formula & symmetry & case & functional & result & measured \\
\hline
Co4Hf4Ge7 & I4/mmm & -0.5% biaxial strain in the (001) plane & PET-OMat-S (machine-learned potential) & volume 15.0 Å3/atom & - \\
InCu7O4 & C2/m, monoclinic & ε_biax = +1.5% in the (001) plane & GGA-PBE & calculated energy band gap 0.58 eV & - \\
GeGaSb3Te7 & P3m1, trigonal & - & rev-vdW-DF2 & crystallographic density Dx 6.376 g/cc; mean nearest-neighbour distance 2.974 Å; unit-cell edge length a 4.246 Å; c lattice constant 23.37 Å; mean distance d_avg of the 6 nearest atoms from the Ga site 2.933 Å & - \\
TaNbO5 & Pmn21, orthorhombic & - & MS2 & reciprocal of the direction-averaged inverse hole effective mass 2.268 m0 & - \\
YScAl2N4 & Pmm2 & -2% biaxial strain in the (001) plane & SevenNet-l3i5 (machine-learned potential) & strain energy 11.12 meV atom⁻¹; average in-plane stress (tensile positive) -8.333 GPa & - \\
Si2AsP & - & sheet, -1% biaxial strain in its plane & GGA-PBE & strain energy 2.072 meV atom⁻¹; mean in-plane 2D stress (positive = tensile) -1.030 N/m & - \\
In3Al2P3As2 & Cm, monoclinic & ε_biax = -1.5% in the (001) plane & GGA-PBEsol & electron effective mass 0.08 m0 & - \\
Na2Au2TeSe & P4mm, tetragonal & pressure: 1 GPa & PET-MAD-S 1.6 (machine-learned potential) & volume 23.0 Å3/atom & - \\
CoMnSSe & R3m, rhombohedral & - & GGA-PBEsol & heat of formation -0.27 eV per atom & - \\
AlN & F-43m & on the lattice of GaN & GGA-PBE & compression modulus 127 GPa & unstrained AlN (wurtzite, P63mc): bulk modulus = 220 GPa \\
ZnV2O6 & C2 & - & r2SCAN meta-GGA & electron effective mass 3.72 m0 & - \\
BaSrZr2O6 & Amm2, orthorhombic & [100]–[010] shear strain: +3.38% & r2SCAN meta-GGA & calculated energy band gap 3.69 eV & - \\
NaCl-type cadmium(II) sulfide & - & - & r2SCAN+D3(BJ) & volume 20.0 Å3/atom & CdS (F-43m): volume = 24.81 Å³/atom (diffraction) \\
K2Ga2S3Se & P3m1, trigonal & - & PBE+D3(BJ) & crystallographic density Dx 3.222 g/cc; mean nearest-neighbour distance 2.449 Å; unit-cell edge length a 3.897 Å; c lattice constant 15.39 Å; mean distance d_avg of the 4 nearest atoms from the K site 3.074 Å & - \\
GaAl2P3 & I-4m2, tetragonal & - & GFN1-xTB (tight binding) & compression modulus 67 GPa & - \\
CdHgSTe & Pmm2 & - & r2SCAN meta-GGA & heat of formation -0.40 eV per atom & - \\